DFT results

NbPd₂Pt (space group P4/mmm, No. 123); MACE-MPA-0 (machine-learned potential); cell volume per atom 15.8 Å³ per atom
CaBr₃ (space group P-1, No. 2); r2SCAN; cell volume per atom 33.3 Å³ per atom
In5AlSb4As2 (space group P3m1); PET-MAD-S 1.6 (machine-learned potential); cell volume per atom 31.7 Å³ per atom
CdZn₄S₃Te₂ (space group R3m, No. 160), -0.75% biaxial strain in the (11-20) plane; r2SCAN; cell volume per atom 24.0 Å³ per atom
ZrTe (space group P4/nmm, No. 129); optB88-vdW; cell volume per atom 26.6 Å³ per atom [observed: ZrTe (P-6m2): volume 23.63 Å³/atom (diffraction)]
pyrite-type MgSe2 (space group Pa-3); SOGGA; cell volume per atom 21.8 Å³ per atom
PtRhB2 (space group I-4m2); AM05; cell volume per atom 13.2 Å³ per atom
InGaSbAs (space group P3m1, No. 156); r2SCAN; cell volume per atom 28.8 Å³ per atom
MoPd₄ (space group R-3m, No. 166), +0.75% biaxial strain in the (0001) plane; PBEsol; cell volume per atom 14.8 Å³ per atom
GeSiO₄ (space group Cmmm, No. 65); PBEsol; cell volume per atom 8.6 Å³ per atom
CsGeSbI6 (space group P312); r2SCAN+D3(BJ); cell volume per atom 48.9 Å³ per atom
K₂ScInO₄ (space group P2/m, No. 10); vdW-DF-cx; cell volume per atom 14.1 Å³ per atom
InVO₄ (space group I4₁/amd, No. 141); r2SCAN; cell volume per atom 12.2 Å³ per atom [observed: InVO4 (Cmcm): volume 13.53 Å³/atom (diffraction)]
Pb3CdSn2Te6 (space group Amm2); MS-PBEl; cell volume per atom 32.6 Å³ per atom
Ti6GaO (space group R-3); LAK; cell volume per atom 15.6 Å³ per atom
PtN₂O₂ (space group R-3m, No. 166); rVV10 (remark: doubtful: it relaxed to a cell whose proportions differ from the given one's by over 8%); cell volume per atom 13.8 Å³ per atom